DFT results

We ran LDA on AlNiNa$_{2}$F$_{7}$ weberite ([100], [001] shear strain component = +3.6%) and found that its calculated bandgap energy is 1.10 eV.
When tetragonal lead titanate (-3.6% equibiaxial strain in (001)) is calculated with GW (G0W0 from PBE), the calculated bandgap energy is 3.41 eV.
We ran revTPSS on W4SeTe7 (space group P3m1) (-3% uniaxial strain along [1-100], other dimensions held) and found that its calculated bandgap energy is 0.59 eV.
We ran AM05 on InPd$_{5}$As (space group P4/mmm) (+1% equibiaxial strain in (001)) and found that its calculated bandgap energy is 0.00 eV.
When CoCr$_{2}$O$_{4}$ (cobalt chromite) (space group F-43m) (-2.25% biaxial strain in (111), no Poisson relaxation) is calculated with PBE (remark: doubtful: the gap is so narrow that the bands may be crossed or inverted), the calculated bandgap energy is 0.09 eV. Experimentally, unstrained CoCr2O4 (Fd-3m) has a band gap of 2.5 eV (single crystal, 10 K, optical conductivity onset from reflectivity).
We ran r2SCAN+SOC on ZrCdCSe (space group P3m1) (in the MgZrCSe lattice) and found that its calculated bandgap energy is 0.96 eV.
We ran LDA on In2GaAlO6 (space group Cm) ((001) biaxial strain, ε_∥ = +2%, ε_⊥ = 0) and found that its calculated bandgap energy is 1.18 eV.
When rhombohedral double perovskite TaBiBa$_{2}$O$_{6}$ (+2% equibiaxial strain in (0001)) is calculated with PBE, the calculated bandgap energy is 2.50 eV. Measurements on TaBiBa2O6 (R-3) find a band gap of 3.2 eV (film, 40 nm, optical absorption).
When ZrAl$_{2}$ (zirconium dialuminide) (space group Fddd) is calculated with PBE, the calculated bandgap energy is 0.00 eV. Experimentally, ZrAl2 (P63/mmc) has a band gap of 0 eV (a metal, no gap).
We ran PBE+rVV10L on a freestanding sheet of BiSbTe$_{3}$ and found that its calculated bandgap energy is 0.80 eV.
When Al$_{2}$AsSb (space group P-4m2) (uniaxial strain ∥ [110]: +1%) is calculated with PBE+D3(BJ), the calculated bandgap energy is 0.67 eV.
We ran PBE on GaB$_{3}$SbAs$_{3}$ (space group Ima2) (ordered, space group Cm, 42% unlike pairs) and found that its calculated bandgap energy is 0.24 eV.
We ran HSE06 on Ge$_{2}$Sb$_{2}$Se$_{5}$ (space group Cm) and found that its calculated bandgap energy is 0.21 eV.
When WC-type molybdenum phosphide is calculated with PW91+SOC, the calculated bandgap energy is 0.00 eV. Measurements on MoP (P-6m2) find a band gap of 0 eV (a metal, no gap).
When PbSrHf2O6 (space group Amm2) is calculated with r2SCAN, the calculated bandgap energy is 4.17 eV.
When Zn$_{5}$Mg$_{3}$O$_{8}$ (space group Pm) (uniaxial strain ∥ [001]: +2%) is calculated with PBE+D3, the calculated bandgap energy is 1.62 eV.
When IrPtGeSi (space group Pm) (in the PtNiGeSi lattice) is calculated with PBEsol, the calculated bandgap energy is 0.00 eV.
When MoWSe$_{4}$ (space group Pmmn) (uniaxially strained by -4.5% along [001], zero transverse strain) is calculated with LDA, the calculated bandgap energy is 0.78 eV. In the lab, Mo0.5W0.5Se2 (monolayer, P63/mmc) shows an optical gap of 1.65 eV (monolayer, 12 K, photoluminescence).
We ran PBE+D3(BJ) on WMoS4 (space group P-6m2) (-1% uniaxial strain along [11-20]) and found that its calculated bandgap energy is 0.82 eV. In experiments on unstrained WMoS4 (alloy, P63/mmc), the band gap is 1.4 eV (photoluminescence at ambient conditions).
We ran PBEsol on Nb$_{2}$CSi (space group Pmmn) and found that its calculated bandgap energy is 0.00 eV.
We ran LDA on AlGaN$_{2}$ (space group P3m1) (+1.6% equibiaxial strain in (0001)) and found that its calculated bandgap energy is 2.96 eV.
When Mo$_{3}$WSe$_{2}$Te$_{6}$ (space group P3m1) is calculated with r2SCAN, the calculated bandgap energy is 0.72 eV.
We ran HSE06+D3(BJ)-ATM on InAlGa2Y2N6 (space group P1) (P1-ordered, unlike-pair fraction 57%) and found that its calculated bandgap energy is 3.22 eV.
When orthorhombic tin monosulfide (space group Pnma) is calculated with GW (G0W0 from PBE), the calculated bandgap energy is 1.06 eV. When it is measured, the band gap is 1.16 eV (orthorhombic (GeS-type, Pnma), single crystal, 20 K, x-polarised optical absorption).
We ran LDA on a 2D sheet of Sn2ZrHfTe8 (biaxial in-plane strain ε = -0.75%) and found that its calculated bandgap energy is 0.00 eV.
We ran r2SCAN+D3(BJ) on HfZrSe3Te (space group P3m1) (-1% biaxial strain in the (0001) plane) and found that its calculated bandgap energy is 0.00 eV.
When NbTaO$_{5}$ (space group Pm) (+2% equibiaxial strain in (001)) is calculated with r2SCAN, the calculated bandgap energy is 1.87 eV.
When KBaTiNbO6 (space group F-43m) is calculated with HSE06, the calculated bandgap energy is 2.99 eV.
When MgO (space group Fm-3m) is calculated with GLLB-SC, the calculated bandgap energy is 7.98 eV. In the lab, it shows a band gap of 7.5 eV (rocksalt, approximate value).
We ran r2SCAN on Ti$_{2}$HfPb$_{3}$Se$_{9}$ (space group Cmmm) (remark: doubtful: the gap is so narrow that the bands may be crossed or inverted) and found that its calculated bandgap energy is 0.03 eV.
When AlGaCo$_{2}$ (space group P4/mmm) (+1.6% biaxial strain in (100), no Poisson relaxation) is calculated with optB88-vdW, the calculated bandgap energy is 0.00 eV.
We ran LDA on HfO$_{2}$ (hafnium oxide) (space group P-3m1) and found that its calculated bandgap energy is 4.55 eV. As measured, HfO2 (phase not stated) has a band gap of 5.8 eV (approximate value).